C₁₂H₁₆K₂MgN₁₂O₁₆ (C2/m) / hybrid DFT (HSE06) / calculated lowest direct bandgap 6.21 eV / calculated Eg (with SOC) 6.13 eV
B₉CsH₁₄ (P1̄) / hybrid DFT (HSE06) / calculated lowest direct bandgap 4.74 eV / calculated Eg (with SOC) 4.73 eV
S₃Sb₂ (C2/m) / GW (G₀W₀@r2SCAN) / calculated lowest direct bandgap 1.94 eV / quasiparticle weight at the valence band maximum 0.74 / renormalisation factor Z at the conduction-band minimum 0.78 / calculated Eg (with SOC) 1.87 eV / calculated minimum vertical band gap in the presence of SOC 1.89 eV [experiment: S3Sb2 (Pnma): smallest direct gap = 1.72 eV (single crystal, optical absorption); S3Sb2 (orthorhombic): band gap = 1.7 eV (0 K, approximate)]
PaSe₆Tl₂Tm₂ (C2/m) / r2SCAN+rVV10 (remark: 4f levels left out) / calculated lowest direct bandgap 0.77 eV / calculated Eg (with SOC) 0.58 eV
Ca(SCN)₂·2H₂O (Pnma) / hybrid DFT (HSE06) / calculated lowest direct bandgap 5.20 eV / calculated Eg (with SOC) 5.20 eV
BaCuS₃Sc (Cmcm) / hybrid DFT (HSE06) / calculated lowest direct bandgap 2.00 eV / calculated Eg (with SOC) 1.77 eV [experiment: band gap = 2.06 eV (powder, diffuse reflection spectroscopy)]
C₄Mg₃O₁₂Sn (R32) / DFT (r2SCAN) / calculated lowest direct bandgap 4.36 eV / calculated Eg (with SOC) 4.18 eV
S₈Sn₂Zr₃ (C2/m) / hybrid DFT (HSE06) / calculated lowest direct bandgap 1.39 eV / calculated Eg (with SOC) 1.02 eV / calculated minimum vertical band gap in the presence of SOC 1.38 eV
As₂Ba₄S (Fd3̄m) / r2SCAN+rVV10 / calculated lowest direct bandgap 1.05 eV
O₈P₂ScTl₃ (P3̄m1) / hybrid DFT (HSE06) / calculated lowest direct bandgap 4.71 eV / calculated Eg (with SOC) 4.40 eV / calculated minimum vertical band gap in the presence of SOC 4.49 eV
Au₃Bi₂FrK₂ (R3̄m) / hybrid DFT (HSE06) / calculated lowest direct bandgap 1.35 eV / calculated Eg (with SOC) 0.98 eV / calculated minimum vertical band gap in the presence of SOC 0.98 eV
RbTlCaCl6 (P312) / hybrid DFT (HSE06) / calculated lowest direct bandgap 3.76 eV / calculated Eg (with SOC) 3.74 eV / calculated minimum vertical band gap in the presence of SOC 3.75 eV
C₂₄H₁₆N₈O₁₂ (P1̄) / hybrid DFT (HSE06) / calculated lowest direct bandgap 3.07 eV / calculated Eg (with SOC) 3.03 eV
grossite (Al₄CaO₇) / GW (G₀W₀@r2SCAN) / calculated lowest direct bandgap 7.25 eV / quasiparticle weight at the valence band maximum 0.80 / renormalisation factor Z at the conduction-band minimum 0.87
ErNdSe₃ (Cmcm) / hybrid DFT (HSE06) (remark: 4f levels left out) / calculated lowest direct bandgap 1.56 eV
C₁₇H₁₅CdNO₆ (C2/c) / hybrid DFT (HSE06) / calculated lowest direct bandgap 4.31 eV / calculated Eg (with SOC) 4.27 eV